Computed values

IrPt3Ge4 in #6, V_Ge^{×} (next to 2 Ge, 1 Ir and 5 Pt), pure-element reservoirs, 32-atom supercell | PBEsol | defect formation enthalpy ΔHf: 1.96 eV
Al2O3 in P21/c, (010) surface, 18.0 Å film | r²SCAN | γ_surf: 1.33 J m-2 [experiment: Al2O3 (phase not stated): mean surface energy = 0.905 J/m² (polycrystal)]
Ti6C2O in #136, (001) facet, film 4.6 angstroms in thickness | r²SCAN | density of electronic states g(E) within roughly 0.2 eV on either side of the Fermi level: 0.962 states/eV per atom
Sc4PAsBi2 in #10, V_Sc^{×} (next to 1 As, 3 Bi and 2 P), pure-element reservoirs, 32-atom supercell | HSE06 (remark: doubtful: it includes the strain energy of another functional's geometry) | defect formation enthalpy ΔHf: 3.63 eV
Pd2AuSn4 in #12, (110) facet, film 3.7 angstroms in thickness | r²SCAN | mean nearest-neighbor separation: 2.609 angstrom | vertical distance between the film's topmost and bottommost nuclei: 2.558 angstrom | minimum distance between any two atoms: 2.566 angstrom
Sc2O3 in R-3c | LDA | V/N: 11.3 A^3/atom [experiment: Sc2O3 (Ia-3): volume = 11.80 Å³/atom (diffraction)]
TiWMoAl in F-43m | EAM (force field) (remark: without LO-TO splitting) | top zone-centre optical mode: 282 cm-1
pyrite-type GeN2, Cl_Ge, sublattice concentration 1/8 | vdW-DF-C09 (remark: doubtful: the moment doesn't fit the electron count, so bands are partly filled on this k-mesh) | total spin moment per cell: 0.775 μB | maximum local spin moment: 0.266 μB
Rh8Co in #139 | r²SCAN (remark: not the ground state) | formation energy from the elements: 0.03 eV atom⁻¹
Rh6CoPt2 in #12, (100) facet, film 16.2 angstroms in thickness | MACE-MPA-0 (machine-learned potential) | γ_surf: 2.48 J m-2
LiZrRhSn in #216, (110) facet, film 9.0 angstroms in thickness | N12 | work function Φ: 2.83 eV
AgTeI in C2/m, (110) surface, 11.7 Å film | HISS+SOC | theoretical bandgap: 0.00 eV
molybdite (MoO3), substitutional vanadium impurity at the molybdenum site, 25% V substitution | HSE06 | theoretical largest eigenvalue gap in the neighborhood of the Fermi level: 0.815 eV | theoretical E_gap (HOMO-LUMO): 0.000 eV | total spin moment per cell: 1 μB | maximum local spin moment: 0.620 μB [experiment: undoped MoO3 (Pnma): band gap = 2.9 eV (crystalline)]
HfRuNiSi2 in #119, Hf_Ru^{×}, calculated in a cell of 25 atoms | LDA | density of electronic states g(E) within roughly 0.4 eV on either side of the Fermi level: 0.498 states/eV per atom
Ni3In in #221 | TM | density of electronic states g(E) within roughly 0.4 eV on either side of the Fermi level: 0.900 states/eV per atom | near-EF spin polarization: -38.40 % | maximum local spin moment: 0.298 μB
W4Cr9 in #166 | HSE06 | formation energy from the elements: 0.89 eV atom⁻¹
D022 NbAl3 in #139, Sc_Al (site 2 of 2), sublattice concentration 1/27 | HSE06 | density of electronic states g(E) within roughly 0.4 eV on either side of the Fermi level: 0.139 states/eV per atom
Fe4Pd3Ni in C2/m, (010) surface, 5.4 Å film | r²SCAN | density of electronic states g(E) within roughly 0.2 eV on either side of the Fermi level: 0.742 states/eV per atom | near-EF spin polarization: -60.46 % | maximum local spin moment: 3.349 μB
HfV2O7 in Pa-3 | HSE06 | theoretical largest eigenvalue gap in the neighborhood of the Fermi level: 4.240 eV | theoretical E_gap (HOMO-LUMO): 4.240 eV
PbZrF6 in #225 | SevenNet-0+D3(BJ) (machine-learned potential) | V/N: 22.5 A^3/atom
Cd3Hg3S5Se in #1, Ga_Hg (site 1 of 3), sublattice concentration 1/9 | r2SCAN-L (remark: doubtful: it includes the strain energy of another functional's geometry) | substitution energy: -1.02 eV
Ti3InO in Cmcm, neutral O vacancy, 30-atom cell, from the pure elements | PBEsol | defect formation enthalpy ΔHf: 6.15 eV
BaNd2CoO5 in #71, (100) facet, film 3.7 angstroms in thickness | HSE06 | maximum local spin moment: 2.832 μB
MoNCl3 in #2, two-dimensional structure, 1L nanosheet | HSE06 | theoretical min. direct gap: 2.834 eV
GaAl4N5 in #8, F_i^{×}, calculated in a cell of 50 atoms | DD-RSH-CAM | theoretical E_gap (HOMO-LUMO): 0.000 eV | maximum local spin moment: 0.186 μB
LaPd2SbP in #67 | HSE06 | density of electronic states g(E) within roughly 0.4 eV on either side of the Fermi level: 0.278 states/eV per atom
Al in P4132 | r2SCAN+D4 | V/N: 16.2 A^3/atom [experiment: Al (Fm-3m): volume = 16.60 Å³/atom (diffraction)]
Y3AgAl3Ge2 in P-62m, (10-10) surface, 18.1 Å film | vdW-DF-cx | density of electronic states g(E) within roughly 0.2 eV on either side of the Fermi level: 0.450 states/eV per atom
yuanjiangite (AuSn), Ag_Au, 6.25% Ag substitution | HSE06 | density of electronic states g(E) within roughly 0.4 eV on either side of the Fermi level: 0.290 states/eV per atom
PbZnSeTe in #156, two-dimensional structure, 3L | SOGGA (remark: doubtful) | valence band maximum below the vacuum level: 5.00 eV
HfAl, film with its surfaces parallel to the (110) planes, thickness of about 12 Å, with substitution of the outermost Hf by Ti | rev-vdW-DF2 | density of electronic states g(E) within roughly 0.2 eV on either side of the Fermi level: 1.029 states/eV per atom
Ba5SSe4 in Immm | LAK | theoretical bandgap: 2.52 eV